DFT results

Calculations on C2Nb3 (R-3m, #166) with r²SCAN yield a mass per unit volume of 7.74 g/cm^3, an energy relative to competing phases of 15 meV/atom, a cohesive energy (E_coh) of 7.53 eV per atom and a DOS at the Fermi level of 0.34 per eV per atom. Calculations on a neutral As vacancy in AgAsS2 (R-3) with r2SCAN+rVV10 yield a total magnetic moment difference (cell with one vacancy minus perfect cell) of 1 Bohr magnetons. Measurements on CaSc2O4 (Pnma) find a volume of 11.80 Å³/atom (diffraction). With r²SCAN, we obtain for calcium scandium oxide (Cmcm, #63) (spin polarization neglected) an average volume per atom of 12 Å3/atom. Calculations on OsTa2V3 (R-3m, #166) with r²SCAN yield a mass per unit volume of 12.92 g/cm^3, an energy relative to competing phases of -60 meV/atom, a cohesive energy (E_coh) of 6.71 eV per atom and a DOS at the Fermi level of 0.62 per eV per atom.